- monoclinic PtPdZn4 (space group C2/m, #12): PET-MAD-S 1.6 (machine-learned potential) (remark: without LO-TO splitting) highest optical phonon frequency at Γ 207 cm⁻¹
- monoclinic Bi2STeI2 (space group Pm, #6), sheet, N = 2 layers: r2SCAN+D3(BJ) cleavage energy Ecl 0.2 J m-2
- trigonal BaMnP2S8 (space group P-3, #147): r2SCAN+rVV10 mean atomic volume 21 Å³ per atom
- tetragonal Pt6ZnSb (space group P4/mmm, #123): HSE06 density of electronic states g(E) within roughly 0.4 eV on either side of the Fermi level 0.397 states/eV per atom
- tetragonal ordered TiPdAuIn0.5Al0.5 (space group P-4m2, #115), neutral point defect Au(In), supercell size: 32 atoms: PBEsol density of electronic states g(E) within roughly 0.4 eV on either side of the Fermi level 0.633 states/eV per atom
- trigonal RbLi2AcBi2 (space group P-3m1, #164): PBEsol (remark: doubtful) mean clamped-ion dielectric constant 12.11, mean long-wavelength refractive index 3.480
- tetragonal CoTi2Ge2 (space group P4/mbm, #127), (100)-oriented surface, slab thickness = 6.1 Å: HSE06 density of electronic states g(E) within roughly 0.2 eV on either side of the Fermi level 0.694 states/eV per atom
- Na3GaI4 (space group I4/mmm): PBEsol harmonic mean of the directional hole effective masses 0.308 m0, polycrystalline shear modulus in the Voigt-Reuss-Hill approximation 9.17 GPa, aggregate Young's modulus Y (VRH) 23.53 GPa, single-crystal elastic constant C11 41.61 GPa, single-crystal elastic constant C12 6.23 GPa
- orthorhombic In3AsSSe2 (space group Pmn21, #31), (100)-oriented surface, slab thickness = 4.1 Å: BEEF-vdW (remark: doubtful: it includes the strain energy of another functional's geometry) specific surface energy 0.3 J m-2
- Cu4Zn2SiGeS8 (space group Amm2): r2SCAN mean Si–neighbor distance (4 nearest neighbors) 2.156 Å
- LTO La2NiO4: PBEsol density of electronic states g(E) within roughly 0.4 eV on either side of the Fermi level 0.269 states/eV per atom, degree of spin polarisation around EF -42.55 %, maximum site-projected spin moment 0.430 μ_B; vs observed: ordered moment = 1.7 μB (for Ni, roughly, by neutron diffraction)
- orthorhombic Rb2Pd3S4 (space group Fddd, #70), (010)-oriented surface, slab thickness = 8.0 Å: HSE03 (remark: doubtful: it includes the strain energy of another functional's geometry) specific surface energy 0.9 J m-2
- PuBi (space group Fm-3m), Y substituting for Pu, 1 in 16: PBEsol lattice parameter a 6.301 Å, average of the 6 shortest interatomic distances from the doping site 3.146 Å, relative change in volume per atom -0.131 %
- monoclinic K2SrZn2S4 (space group C2/m, #12), neutral point defect V(K), supercell size: 27 atoms: MS1 (remark: doubtful) total spin magnetic moment of the cell 0.332 μ_B, maximum site-projected spin moment 0.034 μ_B
- GaAl5PAs5 (space group R3), neutral As vacancy (site 3 of 3), 24-atom cell: LDA calculated widest gap in the density of states around EF 0.759 eV, calculated HOMO-LUMO gap 0.000 eV
- rhombohedral BaMg2Ag2Ga2 (space group R-3m, #166), (10-11)-oriented surface, slab thickness = 11.6 Å: r2SCAN average nearest-neighbour interatomic distance 2.766 Å, film thickness (nucleus to nucleus) 10.47 Å, smallest interatomic separation 2.554 Å
- Ca8Mg2Rh, (001) film, ~13 Å thick, indexed on the ordered crystal's axes, outermost Ca replaced by Ba: HSE06 work function 2.5 eV
- monoclinic Ta10W (space group C2/m, #12), (001)-oriented surface, slab thickness = 12.3 Å: r2SCAN work function 3.9 eV
- Ba3Zn3Ga (space group P-1), Zr substituting for Ba (7-fold site), 1 in 12: PBEsol density of electronic states g(E) within roughly 0.4 eV on either side of the Fermi level 0.812 states/eV per atom
- paraelectric barium aluminum oxide, point defect P(O) (5-fold site), 1/24 substitution: LDA (remark: doubtful: it includes the strain energy of another functional's geometry) substitutional energy 8.0 eV
- hexagonal UPtSn (space group P-62m, #189), (10-10)-oriented surface, slab thickness = 12.6 Å: PBEsol+D3(BJ)-ATM work function 3.4 eV
- trigonal Ba3Ru2ZnO9 (space group P-3m1, #164): SevenNet-0 (machine-learned potential) polycrystalline shear modulus in the Voigt-Reuss-Hill approximation 45.99 GPa, aggregate Young's modulus Y (VRH) 122.5 GPa, single-crystal elastic constant C11 199.6 GPa, single-crystal elastic constant C12 89.82 GPa, single-crystal elastic constant C13 74.79 GPa, single-crystal elastic constant C33 212.4 GPa
- orthorhombic ordered In0.8Ga0.2As0.8Sb0.2 (space group Imm2, #44), (010)-oriented surface, slab thickness = 8.6 Å: HSE06 calculated smallest direct gap 1.186 eV
- In2Te, (100) film, with a thickness of about 9 Å: HSE06 calculated VBM–CBM gap 0.0 eV